Simulation summary

Formula	Space group	Theory	r2SCAN electronic dielectric constant	measured
AgCsHfSe3	P21/m, monoclinic	r²SCAN	6.42	-
Zn2SbN3 (zinc antimony nitride)	C2/m, monoclinic	r²SCAN	7.81	-
Pb2SnO4 (lead-tin yellow type I)	P42/mbc, tetragonal	r²SCAN	4.84	-
SnS (tin monosulfide)	P213, cubic	r²SCAN	9.45	SnS (Pnma): electronic permittivity 14 (single crystal, along c, 300 K, oscillator fit to polarised far-infrared reflectivity)
Al2As4BeSi	I-42m, tetragonal	r²SCAN	8.93	-
MoS8W3	P-6m2, hexagonal	r²SCAN	10.83	-
chalcopyrite copper gallium sulfide	-	r²SCAN	7.42	electronic permittivity 6.15 (chalcopyrite)
Ba2CaH6	Fm-3m	r²SCAN	4.15	-